Gd2NBr3 (P-1): theory against experiment

Volume. Calculations give 29.08 Å³/atom with PBE+U, 27.21 Å³/atom with r2SCAN meta-GGA and 26.36 Å³/atom with r2SCAN+rVV10. Experiment gives 26.43 Å³/atom (diffraction).